Calculated properties

ZnCdSeTe (P3m1, no. 156), ε_biax = -1% in the (0001) plane
functional: PBE
remark: without LO-TO splitting
highest Γ-point phonon frequency: 196 cm^-1

GeSiO4 (F-43m)
functional: PBE0
calculated direct gap E_g,dir: 6.726 eV

Al3AsSb2 (P3m1, no. 156)
functional: PBE
V/N: 28.0 Å^3/atom

Al2SrSi2 (P-3m1, no. 164), ε_biax = +3% in the (0001) plane
functional: PET-MAD-S 1.6 (machine-learned potential)
E(ε) − E(0): 15.72 meV/atom
average in-plane normal stress (+ tensile, − compressive): 3.479 GPa

zincblende gallium monoarsenide (F-43m, no. 216)
functional: PBEsol
mass per unit volume: 5.300 g cm⁻³
⟨d_NN⟩: 2.451 Å
a-axis lattice constant: 5.660 Å
mean As-site bond distance (CN = 4): 2.451 Å
measured: density = 5.317 g/cm³ (zincblende, 300 K), a = 5.653 Å (cubic zinc blende, XRD peak at bulk reference position)

TaO2 (Fm-3m), at 6 GPa
functional: PBE
density of states within about 0.2 eV of the Fermi energy: 1.393 states/eV per atom
average electron speed at the Fermi level: 1.842 10⁵ m/s

Mg4SnGeSi2N8 (P1)
functional: PBE
electron band mass: 0.30 m_e

TaSTe (F-43m, no. 216), constrained to the ReSTe lattice
functional: PBE
remark: doubtful
density of states within about 0.4 eV of the Fermi energy: 0.654 states/eV per atom

AlPb2NbO6 (Amm2), Amm2 order with 67% unlike pairs
functional: r²SCAN
hole conductivity effective mass (directional harmonic mean): 0.566 m_e
E − E(Pmm2 ordering): 18.69 meV/atom

CuGe2TiO5 (P3m1)
functional: PBE
remark: doubtful
density of states within about 0.2 eV of the Fermi energy: 0.209 states/eV per atom

InBiSnTe4, 2D sheet, -0.75% equibiaxial in-plane strain
functional: PBE
remark: doubtful: the gap is so narrow that the bands may be inverted
electron band mass: 0.26 m_e

Al3Co4Si (R3, no. 146)
functional: LDA
density of states within about 0.2 eV of the Fermi energy: 0.869 states/eV per atom
electron spin polarization in an energy window around E_F: -7.97 %
maximum local spin moment: 0.396 μ_B

ZnGeN2 (P3m1), on the lattice of ZnSiN2
functional: HSE06
calculated band gap: 0.73 eV
measured: unstrained ZnGeN2 (Pna21): band gap = 3.4 eV (direct)

α-disodium molybdate, +2% (001) biaxial strain, out-of-plane dimension fixed
functional: PBEsol
min. optical phonon freq. at Γ (imag. as negative): 101.2 cm^-1
mean high-frequency relative permittivity: 2.889
directionally averaged long-wavelength refractive index: 1.700
optical birefringence (extraordinary minus ordinary): -0.007
measured: unstrained Na2MoO4 (Fd-3m): refractive index = 1.714 (powder, at 589 nm, grain immersion)

WTa2S6 (Cm, no. 8), ε_biax = +2% in the (001) plane
functional: PBE+D3(BJ)
a-axis lattice constant: 5.753 Å
lattice parameter b: 9.965 Å
c-axis lattice parameter: 6.198 Å
mass per unit volume: 7.256 g cm⁻³
⟨d_NN⟩: 2.440 Å
shortest S nearest-neighbour distance: 2.430 Å

Cr2WB3 (Amm2, no. 38), ε_biax = +1% in the (001) plane
functional: PBEsol
V/N: 9.0 Å^3/atom

Fe4ScGd (F-43m, no. 216), external pressure of 12 GPa
functional: PBEsol
remark: not the ground state
a-axis lattice constant: 6.819 Å
mass per unit volume: 8.915 g cm⁻³
⟨d_NN⟩: 2.545 Å
shortest Fe nearest-neighbour distance: 2.404 Å
first-shell Fe bond distance (max.): 2.418 Å
volumetric strain: -7.039 %

Pb2CGe (P3m1, no. 156)
functional: LDA+SOC
density of states within about 0.2 eV of the Fermi energy: 0.382 states/eV per atom

FeB-type hafnium monosilicide (Pnma, no. 62), -1% uniaxial deformation along [100]
functional: rev-vdW-DF2
density of states within about 0.2 eV of the Fermi energy: 0.212 states/eV per atom
E(ε) − E(0): 1.022 meV/atom
stress along the uniaxial loading direction (positive for tension): -1.857 GPa

In2GaAlO6 (Cm)
functional: HSE06
calculated band gap: 3.21 eV

TaCo6Ge6 (P6/mmm)
functional: MACE-MPA-0 (machine-learned potential)
min. optical phonon freq. at Γ (imag. as negative): -64.89 cm^-1

HfOTe (P3m1, no. 156)
functional: rev-vdW-DF2
calculated band gap: 0.00 eV

LaAsSe3 (P2_1/m, no. 11)
functional: PET-MAD-S 1.6 (machine-learned potential)
V/N: 25.8 Å^3/atom

Nd2CuO4 (I4/mmm)
functional: PBE
formation enthalpy: -2.45 eV/atom

Pb4HgRh (I422, no. 97)
functional: PBE
a-axis lattice constant: 7.376 Å
c-axis lattice parameter: 5.769 Å
mass per unit volume: 11.98 g cm⁻³
⟨d_NN⟩: 3.049 Å

GaSc2Y2N5 (R3m, no. 160)
functional: PET-OMAD-S (machine-learned potential)
single-crystal elastic constant C44: 88.57 GPa
Poisson's ratio (Hill): 0.284
v_L (polycrystal): 7.418 km/s
v_t (polycrystal): 4.075 km/s
elastic Debye temperature θ_D: 590.4 K

InBAs2 (P-4m2, no. 115), ε_biax = +1.5% in the (001) plane
functional: r²SCAN
V/N: 20.7 Å^3/atom

LuYLa2O6 (P3m1, no. 156)
functional: PBE
remark: doubtful
hole conductivity effective mass (directional harmonic mean): 1.218 m_e

WHfO5 (I4mm, no. 107)
functional: PBE
remark: doubtful
electron band mass: 0.43 m_e

PtTiSi (F-43m, no. 216)
functional: PBE0
calculated direct gap E_g,dir: 3.324 eV

Cu2Tl2Cl3Br3 (Cm, no. 8)
functional: PBE
calculated band gap: 0.00 eV

AuCs2PBr6 (P4/mmm, no. 123)
functional: WC
calculated band gap: 0.00 eV